Relaxed structures from a DFT study of AlAs (F-43m) with Se on 1.56% of the As sites (3.4×10²⁰ cm⁻³); periodic array of neutral dopants, at the undoped r2SCAN lattice

They can include metastable forms, forms that only their symmetry keeps from distorting, and reference structures, such as a clean host or a free molecule. Many lattices were held, and may come from another functional.

A doped cell (64 Al, 63 As and 1 Se atoms), relaxed in r2SCAN on the undoped crystal's lattice:
128
Lattice="0 11.3574 11.3574 11.3574 0 11.3574 11.3574 11.3574 0" pbc="T T T"
As 1.433 1.421 1.421
As 4.261 4.26 1.421
As 7.097 7.097 1.421
As 9.936 9.925 1.421
Al 5.678 2.839 2.839
Al 8.518 5.679 2.839
Al 11.358 8.519 2.854
Al 14.196 11.357 2.854
As 4.261 1.421 4.26
As 1.421 4.259 4.259
As 7.098 4.259 4.259
As 4.261 7.097 4.258
As 9.936 7.097 4.26
As 7.098 9.936 4.259
As 12.777 9.938 4.265
As 9.938 12.776 4.26
Al 8.518 2.839 5.679
Al 5.678 5.679 5.679
Al 11.359 5.681 5.681
Al 8.52 8.519 5.681
Al 14.199 8.516 5.684
Al 11.355 11.36 5.684
Al 17.034 11.356 5.681
Al 8.518 14.197 5.678
Al 14.195 14.195 5.681
As 7.097 1.421 7.097
As 4.261 4.258 7.097
As 9.936 4.26 7.097
As 1.433 7.097 7.097
As 7.1 7.097 7.097
As 12.777 7.099 7.099
As 4.26 9.925 7.097
As 9.938 9.937 7.099
As 15.616 9.938 7.099
As 7.099 12.776 7.099
As 12.777 12.777 7.099
As 9.938 15.616 7.099
Al 11.358 2.854 8.519
Al 8.52 5.681 8.519
Al 14.199 5.684 8.516
Al 5.694 8.519 8.519
Al 11.358 8.518 8.518
Al 17.031 8.516 8.516
Al 8.523 11.36 8.516
Al 14.196 11.357 8.518
Al 19.861 11.357 8.519
Al 11.355 14.192 8.516
Al 17.034 14.195 8.519
Al 14.196 17.021 8.519
As 9.936 1.421 9.925
As 7.098 4.259 9.936
As 12.777 4.265 9.938
As 4.26 7.097 9.925
As 9.938 7.099 9.937
As 15.616 7.099 9.938
Se 1.42 9.938 9.938
As 7.105 9.938 9.938
As 12.777 9.938 9.938
As 18.45 9.938 9.938
As 9.938 12.777 9.938
As 15.616 12.777 9.937
As 7.098 15.616 9.939
As 12.777 15.61 9.938
As 4.26 12.779 9.951
As 9.936 18.454 9.951
Al 14.196 2.854 11.357
Al 11.355 5.684 11.36
Al 17.034 5.681 11.356
Al 8.523 8.516 11.36
Al 14.196 8.518 11.357
Al 19.861 8.519 11.357
Al 5.694 11.357 11.357
Al 11.358 11.357 11.357
Al 17.031 11.36 11.36
Al 22.657 11.415 11.415
Al 8.52 14.195 11.356
Al 14.199 14.192 11.36
Al 19.873 14.199 11.365
Al 11.358 17.021 11.357
Al 17.039 17.034 11.365
Al 14.255 19.818 11.415
As 9.938 4.26 12.776
As 7.099 7.099 12.776
As 12.777 7.099 12.777
As 9.938 9.938 12.777
As 15.616 9.937 12.777
As 4.26 9.951 12.779
As 7.1 12.779 12.779
As 12.777 12.777 12.777
As 18.455 12.776 12.776
As 9.936 15.615 12.779
As 15.616 15.616 12.776
As 12.764 18.454 12.779
Al 8.518 5.678 14.197
Al 14.195 5.681 14.195
Al 11.355 8.516 14.192
Al 17.034 8.519 14.195
Al 8.52 11.356 14.195
Al 14.199 11.36 14.192
Al 19.873 11.365 14.199
Al 11.359 14.195 14.195
Al 17.037 14.197 14.197
Al 22.708 14.199 14.199
Al 14.204 17.034 14.199
Al 17.039 19.868 14.199
As 9.938 7.099 15.616
As 7.098 9.939 15.616
As 12.777 9.938 15.61
As 9.936 12.779 15.615
As 15.616 12.776 15.616
As 12.775 15.616 15.616
As 18.456 15.616 15.616
As 15.616 18.457 15.617
Al 14.196 8.519 17.021
Al 11.358 11.357 17.021
Al 17.039 11.365 17.034
Al 14.204 14.199 17.034
Al 17.037 17.036 17.036
Al 22.708 17.034 17.034
Al 19.873 19.868 17.034
As 9.936 9.951 18.454
As 12.764 12.779 18.454
As 15.616 15.617 18.457
As 18.455 18.457 18.457
Al 14.255 11.415 19.818
Al 22.657 19.818 19.818
Al 17.039 14.199 19.868
Al 19.873 17.034 19.868
